With DFT-r2SCAN, we obtain for wurtzite indium phosphide a net magnetization of 0.00 μB/atom. With DFT-r2SCAN, we obtain for NaZnGe (Imm2) an electrical resistivity due to phonon scattering at 300 K in the direction of highest conductivity, calculated with r²SCAN of 93.81 uOhm cm, a r2SCAN electrical resistivity anisotropy ratio (max/min) of 1.12, a Ziman resistivity ρe-ph at T = 77 K (r²SCAN) of 21.56 uOhm cm, a phonon-limited (1/ρ)(dρ/dT) at T = 300 K from r2SCAN of 0.343 % per K, a τ_Drude (300 K, r2SCAN) of 4.5 fs and an intraband plasma energy at the r2SCAN level of 3.30 eV. With r²SCAN+rVV10, we obtain for ZnGeTeO6 (P312) a density of 6.26 g/cm^3, an energy above the convex hull of competing phases of 9 meV per atom and an E_coh per atom of 4.31 eV per atom. Calculations on Lu3Th (P63/mmc) with DFT-r2SCAN yield a shear modulus G of 30 GPa and a modulus of elasticity of 74 GPa. Calculations on InSbS (C2/m) with HSE06 with spin-orbit coupling yield an offset of the lowest direct bandgap above the fundamental bandgap (HSE06 hybrid functional with spin–orbit interaction) of 0.37 eV and a spin–orbit lowering of the HSE06 gap Eg of 0.07 eV. With r²SCAN+U, we obtain for alpha-sodium manganese dioxide (C2/m) a calculated band gap of 2.18 eV. With r²SCAN+rVV10, we obtain for Sr3Pd2 (I4/mmm) a net magnetization of 0.00 μB/atom. With DFT-r2SCAN, we obtain for VSCl (I-4m2) a cell volume per atom of 20.2 Å³ per atom. Calculations on lithium metatitanate (C2/m) with DFT-r2SCAN yield a net magnetization of 0.00 μB/atom. With DFT-r2SCAN, we obtain for ScNbGaC (P63mc) a calculated band gap of 0.00 eV. Calculations on Ba4Rh3C5 (C2/m) with DFT-r2SCAN yield a cell volume per atom of 21.3 Å³ per atom. With r²SCAN+rVV10, we obtain for BiInTe2 (0001) (R-3m) a surface formation energy of 0.35 J/m2. With DFT-r2SCAN, we obtain for K2SnBi (Pbcm) (wavelength: 633, thickness: 10) a ΔR between polarizations at 633 nm of 15 points. With DFT-r2SCAN, we obtain for the (111) surface of CaGa5O8 (F-43m) a surface formation energy of 0.22 J/m2. Calculations on Zn4OSe3 (P-43m) with PBEsol, with HSE06's band energies yield a relative contribution of acoustic phonons to the resistivity for conduction electrons, to the nearest 5 per cent of 0.00 %, an electron transport relaxation time τe of 91 fs, an electron mobility μe along the most favorable axis, from full electron–phonon matrix elements of 1000 cm²/Vs, a thermopower magnitude at an electron density of 10¹⁸ cm⁻³ from the same model of 210 uV/K, an electron density-of-states effective mass (HSE06) of 0.15 m_0 and a product of the electron mobility and the 3/2 power of the relative DOS effective mass of 56 cm²/Vs. Calculations on AgCd2AlTe4 (I-4) with DFT-r2SCAN yield an E_form of -0.50 eV per atom. Calculations on HoPt (001) (Pnma) with DFT-r2SCAN yield a WF of 3.27 eV. Calculations on Mg4VO5 (C2/m) (temperature: 300) with DFT-r2SCAN yield a four-phonon (4ph) share of scattering among the phonons responsible for heat transport at 300 K from the Peierls–Boltzmann equation in r2SCAN of 6.6 % and a MFP below which phonons contribute 50% of κ_lat at 300 K (r²SCAN, BTE) of 43.9 nm. Calculations on K6Si10O23 (010) (Amm2) with DFT-r2SCAN yield a surface formation energy of 1.23 J/m2. With HSE06, on the structure from r²SCAN+rVV10, of the electrons alone, at long wavelengths, we obtain for ScSbS3 (Pnma) an optical birefringence from the HSE06 hybrid functional of 0.222 and a refractive index from the HSE06 hybrid functional of 2.742. With optB86b-vdW, we obtain for Nb2PtTe6 (C2/m) a calculated band gap of 0.00 eV. Calculations on NbCoSn half-Heusler with DFT-r2SCAN yield a maximum thickness-extensional electromechanical coupling k_t² of 3.8 %, a largest d33 over all crystal orientations of 12.5 pC/N, a maximum longitudinal piezoelectric stress coefficient of 1.79 C/m2, a largest transverse piezoelectric stress coefficient e31,f of a film clamped in plane of 2.02 C/m2, a g33,max of 37.1 mV m/N and a max. harvester FoM e31,f²/ε of 12.9 GPa. With DFT-HSE06, we obtain for Y2ZrO5 (C2/c) a calculated direct band gap of 4.87 eV. With r²SCAN+rVV10, we obtain for Mg3Se2S (P-3m1) a net magnetization of 0.00 μB/atom. With DFT-r2SCAN, we obtain for YZn11Al (C2/m) a cell volume per atom of 15.3 Å³ per atom. Calculations on CuMnVO4 (Cmcm) with r²SCANh yield an E_form of -2.03 eV per atom. With DFT-r2SCAN, we obtain for Zn3SeS2 (Cc) an E_form of -0.93 eV per atom. Calculations on trirutile cobalt tantalate with DFT-r2SCAN yield a cell volume per atom of 11.4 Å³ per atom. Experimentally, it has a volume of 11.43 Å³/atom (diffraction). Calculations on Mg8ZnN6 (P63/mcm) with DFT-HSE06 yield an E_form of -0.65 eV per atom. Calculations on CuMn2Te4 (Fd-3m) with DFT-r2SCAN yield a net magnetization of 1.02 μB/atom. Calculations on the (100) surface of Ca3Zr2O7 (Cmcm) with DFT-r2SCAN (remark: perhaps lowered by a distortion) yield a surface formation energy of 1.16 J/m2. With DFT-r2SCAN, we obtain for α-BaZn2As2 (Pnma) a cell volume per atom of 23.2 Å³ per atom. When it is measured, the volume is 23.19 Å³/atom (diffraction).